DFT results

QSGW predicts that N (space group P-1) has a theoretical energy band gap of 14.47 eV. Measurements on N2 (Pa-3) find an optical gap of 8.5 eV (film, 6 K, VUV absorption).
vdW-DF-cx predicts that Al₂InScN₄ (space group P-4m2) has a theoretical energy band gap of 1.98 eV.
r²SCAN gives AuKC₂ (space group P4/mmm) a theoretical energy band gap of 2.04 eV.
HSE gives Ba2AgCu (space group R3m) a theoretical energy band gap of 0.00 eV.
AM05 predicts that Nb₂VN₃ (space group Cm) (on the lattice of TaNb2N3) has a theoretical energy band gap of 0.00 eV.
DD-PBE0 predicts that GaAlLi₂I₈ (space group C2) (-0.75% uniaxial strain along [001]) has a theoretical energy band gap of 4.87 eV.
HSE predicts that PdRuTi₄ (space group P4/mmm) (-3% biaxial strain in the (001) plane, other dimensions held) has a theoretical energy band gap of 0.00 eV.
HSE gives Ca₂SrP₂ (space group P-3m1) a theoretical energy band gap of 2.36 eV.
PBE0 gives AuAgCl6 (space group P312) a theoretical energy band gap of 1.48 eV.
r²SCAN predicts that TaCs₃O₂S₂ (space group Imm2) (at 2 GPa) has a theoretical energy band gap of 3.86 eV.
r²SCAN gives CdY₂La (space group P4/mmm) a theoretical energy band gap of 0.00 eV.
HISS gives ZnMnO₂ (space group P-4m2) (remark: doubtful) a theoretical energy band gap of 1.82 eV.
r²SCAN predicts that YRhNiB2C (space group I-4m2) has a theoretical energy band gap of 0.00 eV.
PBEsol+DMFT gives Al₃Nb₂ (space group P4/m) a theoretical energy band gap of 0.00 eV.
HSEsol+SOC predicts that AuPd2In3 (space group P4/mmm) has a theoretical energy band gap of 0.00 eV.
HSE predicts that ordered Ni₅Sn₀.₅Ge₀.₅ (space group C2/m) (remark: doubtful: it relaxed to a cell whose proportions differ from the given one's by over 8%) has a theoretical energy band gap of 0.00 eV.